First-principles data

PBEsol run on Hg(IO3)2 (P3) (remark: without LO-TO splitting) finished: top optical phonon = 748 cm-1
r2SCAN+rVV10 run on rhombohedral RbBiSe2 (R-3m, #166) (remark: without LO-TO splitting) finished: top optical phonon = 160 cm-1
r²SCAN run on rhombohedral K2Th2P3F (R-3m, #166) (remark: without LO-TO splitting) finished: top optical phonon = 289 cm-1
r2SCAN+rVV10 run on LiCaBi (Pnma) (remark: without LO-TO splitting) finished: top optical phonon = 352 cm-1
HSE06 run on LiAl(CN2)2 (C2/m) (remark: without LO-TO splitting) finished: top optical phonon = 2193 cm-1
r2SCAN+rVV10 run on monoclinic ZrCl4 (C2/m, #12) (remark: without LO-TO splitting) finished: top optical phonon = 411 cm-1
r²SCAN run on BaCuCl (P4/nmm) (remark: without LO-TO splitting) finished: top optical phonon = 202 cm-1
r2SCAN+rVV10 run on cubic TlInCl2 (Fm-3m, #225) (remark: without LO-TO splitting) finished: top optical phonon = 140 cm-1
r²SCAN run on NbSbO4 (Pnna) (remark: without LO-TO splitting) finished: top optical phonon = 917 cm-1
r2SCAN+rVV10 run on triclinic Zr(SCN)2S (P1, #1) (remark: without LO-TO splitting) finished: top optical phonon = 2098 cm-1
r2SCAN+rVV10 run on IrSBr (Pmmn) (remark: without LO-TO splitting) finished: top optical phonon = 439 cm-1
r2SCAN+rVV10 run on VSbO4 (C2/c) (remark: without LO-TO splitting) finished: top optical phonon = 931 cm-1
r2SCAN+rVV10 run on monoclinic NaSb(PO4)2 (C2/m, #12) (remark: without LO-TO splitting) finished: top optical phonon = 1308 cm-1
r²SCAN run on orthorhombic CsTaB2O6 (Pmn2_1, #31) (remark: without LO-TO splitting) finished: top optical phonon = 1531 cm-1
r2SCAN+rVV10 run on rhombohedral Pb2PoSe (R-3m, #166) (remark: without LO-TO splitting) finished: top optical phonon = 112 cm-1
HSE06 run on cubic Cs2GeF6 (Fm-3m, #225) (remark: without LO-TO splitting) finished: top optical phonon = 604 cm-1; vs experiment: highest zone-centre phonon = 614 cm⁻¹ (powder, Raman)
r2SCAN+rVV10 run on trigonal PbCl2 (P-3m1, #164) (remark: without LO-TO splitting) finished: top optical phonon = 185 cm-1
PBEsol run on cubic LiTcO4 (Fd-3m, #227) (remark: without LO-TO splitting) finished: top optical phonon = 954 cm-1
r2SCAN+rVV10 run on tetragonal Al2SeS4 (I4/m, #87) (remark: without LO-TO splitting) finished: top optical phonon = 512 cm-1
r2SCAN+D4 run on monoclinic Hg3(SCN)2 (C2/m, #12) (remark: without LO-TO splitting) finished: top optical phonon = 2122 cm-1
r²SCAN run on monoclinic (H3O)LiSeO4 (Cc, #9) (remark: without LO-TO splitting) finished: top optical phonon = 2938 cm-1
r2SCAN+rVV10 run on Na2ZrCl6 (P21/c) (remark: without LO-TO splitting) finished: top optical phonon = 330 cm-1
r2SCAN+D4 run on orthorhombic ScTeCl (Pmmn, #59) (remark: without LO-TO splitting) finished: top optical phonon = 296 cm-1
r2SCAN+rVV10 run on hexagonal NaSrAs (P-62m, #189) (remark: without LO-TO splitting) finished: top optical phonon = 219 cm-1